At the r²SCAN level, FeRe5 (space group Cmmm) shows a bulk elastic modulus of 333 GPa.
At the HSE level, NaRhS2 (space group P-3m1) shows a bulk elastic modulus of 76 GPa.
At the PET-OMat-S (machine-learned potential) level, filled skutterudite Ru4CaSb12 shows a bulk elastic modulus of 85 GPa.
At the SevenNet-l3i5 (machine-learned potential) level, In2CS (space group I-42d) shows a bulk elastic modulus of 83 GPa.
According to HSE, CdPtLa2Mg4 (space group Amm2) has a bulk elastic modulus of 50 GPa.
According to MACE-MPA-0 (machine-learned potential), TlBa2SbO6 (space group P4/mmm) has a bulk elastic modulus of 98 GPa.
According to PET-OMAD-S+D3(BJ) (machine-learned potential), GaBiSeO6 (space group P312) has a bulk elastic modulus of 153 GPa.
According to GGA-PBEsol, Ni2CoTiGe2 (space group P4mm) (with the lattice vectors of TiPdNi2Ge2) has a bulk elastic modulus of 126 GPa.
At the SevenNet-l3i5 (machine-learned potential) level, GaHgSbSe (space group R3m) shows a bulk elastic modulus of 34 GPa.
According to r2SCAN+D3(BJ), fluorine (space group P2_1/c) (remark: doubtful: it relaxed to a cell whose proportions differ from the given one's by over 8%) has a bulk elastic modulus of 12 GPa.
According to PET-OMat-S+D3(BJ) (machine-learned potential), Sr2SI2 (space group P-3m1) has a bulk elastic modulus of 20 GPa.
According to PET-OMAD-S (machine-learned potential), RhAuCu4 (space group Pmmm) has a bulk elastic modulus of 172 GPa.
At the PET-OMat-S (machine-learned potential) level, Mo2Zr5 (space group I4/mmm) shows a bulk elastic modulus of 107 GPa.
At the r²SCAN level, Cu3Pd5 (space group I4mm) shows a bulk elastic modulus of 176 GPa.
According to MACE-MPA-0 (machine-learned potential), Al3Cu3PtCo (space group P4mm) (with the lattice vectors of CoPtNi3Al3) has a bulk elastic modulus of 209 GPa.
At the GAM level, ZnAg2SiSSe3 (space group Cm) shows a bulk elastic modulus of 42 GPa.
At the MACE-MPA-0 (machine-learned potential) level, Al4Cu2TaNb (space group C2) shows a bulk elastic modulus of 151 GPa.
According to MACE-MPA-0 (machine-learned potential), SrCoNiP2 (space group C2) has a bulk elastic modulus of 73 GPa.
At the r²SCAN level, Zn2Cd3Se4Te (space group Imm2) shows a bulk elastic modulus of 52 GPa.
At the PET-OMat-S (machine-learned potential) level, Rb2Sc2Bi2S (space group I4/mmm) shows a bulk elastic modulus of 23 GPa.
According to GGA-PBEsol, rock salt scandium antimonide has a bulk elastic modulus of 72 GPa. Experimentally, it has a bulk modulus of 58 GPa (powder, synchrotron X-ray diffraction under pressure).
At the r²SCAN level, Co7Zr (space group Fm-3m) (with the lattice vectors of ZrIr7) shows a bulk elastic modulus of 54 GPa.
According to r²SCAN, NaKRbP (space group P6_3mc) has a bulk elastic modulus of 17 GPa.
According to MACE-MPA-0 (machine-learned potential), FeHfSi (space group P4/nmm) has a bulk elastic modulus of 151 GPa.
At the r²SCAN level, AlPtLa (space group C2/m) shows a bulk elastic modulus of 76 GPa.
According to GGA-PBEsol, Cu3Ag (space group Pmmn) has a bulk elastic modulus of 150 GPa.
At the MACE-MPA-0 (machine-learned potential) level, Sr4CaO5 (space group I4/m) shows a bulk elastic modulus of 88 GPa.
According to GGA-PBEsol, VNb7 (space group P4/mmm) has a bulk elastic modulus of 182 GPa.
According to r²SCAN, HgMgRb2F6 (space group Fm-3m) has a bulk elastic modulus of 69 GPa.
According to MACE-MPA-0 (machine-learned potential), CuIn2Co2 (space group R3m) has a bulk elastic modulus of 95 GPa.
At the HSE level, Zr2SiC (space group P6_3/mmc) shows a bulk elastic modulus of 162 GPa.
According to PET-OMat-S (machine-learned potential), ZnLiSr2Ba2 (space group Amm2) has a bulk elastic modulus of 11 GPa.